AlB2-type NbB2 [P6/mmm], +1.5% uniaxial strain along [1-100]
functional: SCAN
volume: 9 Å³/atom

MnGeO3 (manganese metagermanate) [R3c], -1.2% (0001) biaxial strain
functional: PBE
volume: 10 Å³/atom
experiment: unstrained MnGeO3 (Pbca): volume = 12.07 Å³/atom (diffraction)

CdZn3Te4 [Cm]
functional: PBEsol
volume: 29 Å³/atom

CuSe (cupric selenide) [F-43m]
functional: LDA
volume: 19 Å³/atom
experiment: CuSe (P63/mmc): volume = 19.31 Å³/atom (diffraction)

SnAl2HfO6 [P4/mmm]
functional: PBE
volume: 10 Å³/atom

Ti2CoSi [F-43m], +1% biaxial strain in the (001) plane
functional: PBE
volume: 14 Å³/atom

La4ZrSi2O12 [R-3]
functional: PBEsol
volume: 12 Å³/atom

Ga4Al3As6Sb [I-4m2]
functional: GFN1-xTB (tight binding)
volume: 24 Å³/atom

La4CuAlO8 [C2/m], +2.4% biaxial strain in the (010) plane
functional: MACE-MPA-0 (machine-learned potential)
volume: 14 Å³/atom

CSi3 [P-4m2]
functional: PET-OMAD-S (machine-learned potential)
volume: 15 Å³/atom

AuScZn2 [Fm-3m]
functional: PBEsol
volume: 16 Å³/atom

face-centered cubic iridium
functional: vdW-DF-C09
volume: 14 Å³/atom
experiment: volume = 14.15 Å³/atom (diffraction)

NaCl-type lanthanum monoselenide
functional: PET-MAD-S 1.6 (machine-learned potential)
volume: 28 Å³/atom
experiment: volume = 27.65 Å³/atom (diffraction)

LiAuSn2 [P-3m1], uniaxial [0001] strain of -0.5%
functional: r2SCAN
volume: 23 Å³/atom

ordered Ta0.5Nb0.5MoP2 [P3m1]
functional: PBEsol
volume: 15 Å³/atom

Al2GaN3 [I4/mmm]
functional: PET-OMat-S (machine-learned potential)
volume: 9 Å³/atom